Crystal  Space group  System  Theory  Remark  Result  experiment
cubic MnAuSb (manganese gold antimonide)  F$\bar{4}$3m, #216  on the lattice of MnPtSb  PBEsol  -  calculated band gap 0.00 eV  -
NiCu  P-6m2  -1% biaxial strain in the (0001) plane  PBE  doubtful  density of states within about 0.2 eV of the Fermi level 1.217 states/eV per atom  -
tetragonal Pd  I4/mmm, #139  -  r2SCAN  -  volume 15.2 Å³/atom  Pd (Fm-3m): volume = 14.71 Å³/atom (diffraction)
tetragonal Fe$_2$Pt$_3$Ni$_3$ intermetallic  P4mm, #99  -  EAM (force field)  -  bulk modulus 187 GPa  -
tetragonal Cr$_2$SeTe  P4mm, #99  +0.8% uniaxial strain along [100]  LDA  -  calculated band gap 0.00 eV  -
hexagonal In$_2$GaAlS$_6$ (indium gallium aluminum sulfide)  P$\bar{6}$m2, #187  -  PBEsol+D3(BJ)  doubtful: it includes the strain energy of another functional's geometry  energy of formation -0.76 eV/atom  -
tetragonal Al$_4$As$_3$PO$_{16}$  I$\bar{4}$, #82  -1.5% uniaxial strain along [001]  HSE06@PBE  -  calculated smallest direct gap 6.329 eV  -
diamond cubic Sn  -  -  PBE  -  Poisson's ratio (Hill average) 0.262; Vickers hardness (empirical estimate) 3.060 GPa; longitudinal speed of sound in a polycrystal 3.424 km/s; transverse speed of sound in a polycrystal 1.946 km/s; elastic Debye temperature 193.6 K  Debye temperature = 210 K (gray); Sn (I41/amd): Vickers hardness = 5 kgf/mm², or 0.049 GPa, longitudinal speed of sound = 3380 m/s, or 3.38 km/s (293 K), transverse speed of sound = 1.67 km/s (293 K, isotropic solid); Sn (tetragonal, I41/amd): Poisson's ratio = 0.33 (298 K)
cubic NiCu$_7$ intermetallic  Fm$\bar{3}$m, #225  +1% biaxial strain in the (001) plane  GFN1-xTB (tight binding)  -  volume 13.7 Å³/atom  -
monoclinic C$_5$Si$_{11}$  Pm, #6  -  r2SCAN  -  density of states within about 0.4 eV of the Fermi level 0.201 states/eV per atom  -
trigonal H$_2$Sb$_2$HfO$_6$  P$\bar{3}$m1, #164  -  PBE+D3(BJ)  -  calculated smallest direct gap 2.878 eV  -
monoclinic ZrHfSi$_2$ (zirconium hafnium silicide)  P2$_1$/m, #11  on the lattice of ZrTiSi2  r2SCAN  -  density of states within about 0.2 eV of the Fermi level 0.214 states/eV per atom  -